formula	symmetry	system	functional	result	observed
ZnAl2Se4	I-42m	-	DFT-PBEsol	calculated widest band gap in the vicinity of the Fermi level 2.009 eV; calculated electronic gap between occupied and empty levels 2.009 eV	ZnAl2Se4 (I-4): band gap = 3.52 eV (13 K, optical energy gap)
post-perovskite magnesium metagermanate	-	Mn substitutional on Ge (Mn_Ge), 1 in 6	DD-RSH-CAM	calculated widest band gap in the vicinity of the Fermi level 5.365 eV; calculated electronic gap between occupied and empty levels 5.365 eV; total spin moment per cell 3 μ_B; largest atomic spin magnetic moment 3.038 μ_B	undoped MgGeO3 (Pbca): optical gap = 5.68 eV (polycrystal, 295 K, diffuse reflectance)